Simulation summary

HISS predicts that Au$_{2}$PtRh$_{5}$Zn$_{4}$ [I4/mmm, #139] has a volume of 14 Å³/atom. HSE06 hybrid DFT gives zinc-blende BP [F-43m] (+2% uniaxial strain along [110]) a volume of 12 Å³/atom. Experimentally, unstrained BP (F-43m) has a volume of 11.68 Å³/atom (diffraction). r2SCAN meta-GGA predicts that BiCdPSi [I2$_{1}$2$_{1}$2$_{1}$, #24] has a volume of 27 Å³/atom. HSE06 hybrid DFT predicts that BaSrPdMg [R3m] has a volume of 39 Å³/atom. r2SCAN meta-GGA gives β-hafnium molybdate [C2/c, #15] (uniaxial strain ε = +3% along [100]) a volume of 13 Å³/atom. DFT (PBEsol) gives CuRu$_{2}$W [Fm$\bar{3}$m, #225] a volume of 14 Å³/atom. r2SCAN meta-GGA predicts that Al$_{2}$B$_{5}$N$_{6}$P [R3m, #160] has a volume of 8 Å³/atom. GAM gives ordered TiTa$_{0.5}$Nb$_{0.5}$Cu$_{4}$ [C2/m, #12] a volume of 14 Å³/atom. r2SCAN+D3(BJ)-ATM gives CGa$_{3}$N$_{3}$Si [Pm, #6] a volume of 11 Å³/atom. SCAN gives α′-CoFe a volume of 11 Å³/atom. Measurements on it find a volume of 11.66 Å³/atom (diffraction). PET-MAD-S 1.6 (machine-learned potential) gives C$_{2}$InMo$_{4}$Zn [P$\bar{6}$m2, #187] a volume of 14 Å³/atom. HSE12s predicts that SrRhAl4Si2 [P4/mmm] has a volume of 18 Å³/atom. r2SCAN+SOC predicts that AlCTa$_{2}$ MAX phase [P6$_{3}$/mmc, #194] ((10$\bar{1}$0) biaxial strain, ε = -1.2%) has a volume of 14 Å³/atom. DFT-LDA predicts that ordered Hg$_{0.25}$Zn$_{0.75}$S [R3m, #160] has a volume of 20 Å³/atom. r2SCAN+D4 predicts that B3 beryllium selenide (at 20 GPa) has a volume of 14 Å³/atom. DFT-LDA predicts that CaIrRuSi$_{2}$ [I$\bar{4}$m2, #119] has a volume of 16 Å³/atom.